Computed values

[PBEsol] SrAg2Sn2 in Pmmn: bulk modulus K = 61 GPa
[r2SCAN+D3(BJ)] monoclinic MnBr2 in C2/m: net magnetization = 0.00 Bohr magnetons per atom
[HSE06+BSE] MgAlInGeO6 in R3, on the lattice of MgAlInSnO6: index of refraction at 589 nm (excitons included) = 2.003
[evGW@r2SCAN] monoclinic Ga3In2P4As in Cm, at 4 GPa (remark: doubtful: the k-points may have missed a band edge, or a crossing of bands): calculated band gap = 2.07 eV
[PBEsol] trigonal ScLuS2 in P-3m1: heat of formation = -2.00 eV per atom
[PET-OMat-S (machine-learned potential)] L21 SnCo2V: bulk modulus K = 171 GPa
[r2SCAN+D4] monoclinic CH7N7O4 in Pc, -2% biaxial strain in the (001) plane: volume per atom = 8.8 Å3/atom; vs experimental value: unstrained CH7N7O4 (Pc): volume 9.59 Å³/atom (293 K, diffraction)
[PBEsol] orthorhombic Al3Se2S in Immm: electronic density of states near the Fermi level (within about 0.2 eV) = 0.411 states/eV per atom
[LDA] tetragonal AlMn3 in P4/mmm (remark: doubtful: it includes the strain energy of another functional's geometry): heat of formation = -0.12 eV per atom
[PBEsol] tetragonal Co5Fe4 in I4/mmm (remark: without LO-TO splitting): highest optical phonon frequency at Γ = 317 cm⁻¹
[HSE06@PBE] monoclinic SnGeBi4Te8 in Cm (remark: doubtful: the k-points may have missed a band edge, or a crossing of bands): calculated direct gap E_g,dir = 0.283 eV
[HSE06] monoclinic BiIn2Au6 in C2/m: heat of formation = -0.06 eV per atom
[PET-OMat-S (machine-learned potential)] tetragonal MnWCaP2 in I-4m2, -1% uniaxial strain along [100]: strain energy = 0.069 meV atom⁻¹, stress along the uniaxial loading direction (positive for tension) = -0.209 GPa
[r2SCAN+SOC] tetragonal Li8AuCu in I4_1/a: volume per atom = 15.9 Å3/atom
[mTASK] monoclinic C8H18N2O4 in C2/m (remark: doubtful): harmonic mean of the directional hole effective masses = 4.216 m₀
[r²SCAN] tetragonal AlW4Ta5 in P4/mmm: elastic tensor component C33 = 370.0 GPa, elastic tensor component C44 = 74.96 GPa, Poisson's ratio (Voigt–Reuss–Hill average) = 0.341, longitudinal acoustic velocity (polycrystalline average) = 4.566 km s⁻¹, transverse sound velocity v_t of the polycrystalline aggregate = 2.242 km s⁻¹, Debye temperature Θ_D from the average sound velocity = 292.8 K
[r2SCAN+D3(BJ)] ScICl in P1, +0.75% biaxial strain in the (001) plane: cell parameter a = 7.538 angstrom, b = 7.648 angstrom, lattice parameter c = 7.835 angstrom, crystallographic density D_x = 3.881 g/cm^3, mean nearest-neighbour distance = 2.688 angstrom, shortest Cl–X distance (X in the first shell) = 2.548 angstrom
[N12] chalcopyrite-type ZnSiP2: harmonic mean of the directional hole effective masses = 0.309 m₀; vs experimental value: hole mass 0.4 m_e (300 K, Hall effect)
[PBEsol] tetragonal Ni2YP2 in P4/nmm: heat of formation = -1.09 eV per atom
[PBEsol] tetragonal Hf3Te in I-4: volume per atom = 21.4 Å3/atom
[HISS] trigonal Sn4TeS7 in P3m1: calculated direct gap E_g,dir = 1.771 eV, harmonic mean of the directional hole effective masses = 0.506 m₀
[r²SCAN] Ca2WInO6 in Fm-3m, at 8 GPa (remark: doubtful: the average over energy may be far from the value at the Fermi level itself, and can even change the other way): electronic density of states near the Fermi level (within about 0.2 eV) = 0.712 states/eV per atom
[PBEsol] Ta4AuC2P in P-6m2: electronic density of states near the Fermi level (within about 0.2 eV) = 0.395 states/eV per atom
[mBEEF] Mg3PdGa3Sn2 in P-62m (remark: doubtful: it includes the strain energy of another functional's geometry): heat of formation = -0.29 eV per atom
[r²SCAN] orthorhombic Sn3NiCr2 in Cmmm (remark: doubtful: the cell is unstable against strain in DFT): bulk modulus K = 87 GPa
[LAK] Ta3W5 in R32: electronic density of states near the Fermi level (within about 0.2 eV) = 0.748 states/eV per atom
[SevenNet-l3i5 (machine-learned potential)] Au3SbO6 in Cmmm: heat of formation = -0.25 eV per atom
[LDA+SOC] Ag2CuSn in P3m1: electronic density of states near the Fermi level (within about 0.2 eV) = 0.352 states/eV per atom
[PBEsol] α-Ti in P6_3/mmc, +1% biaxial strain in the (11-20) plane, other dimensions held: electronic density of states near the Fermi level (within about 0.2 eV) = 1.161 states/eV per atom, average Fermi velocity = 2.514 10⁵ m/s, strain energy = 1.945 meV atom⁻¹, average in-plane stress (σ_xx + σ_yy)/2 (tensile > 0) = 2.608 GPa
[PBEsol] CoAg2Cu2 in I4/mmm: lowest q = 0 optical phonon frequency ν_opt (minus sign if imaginary) = 86.86 cm⁻¹
[r2SCAN+D3(BJ)] rhombohedral AsSe2 in R-3m: heat of formation = 0.00 eV per atom
[r²SCAN] cubic Sn4Pd7NiHf4 in P-43m: heat of formation = -0.67 eV per atom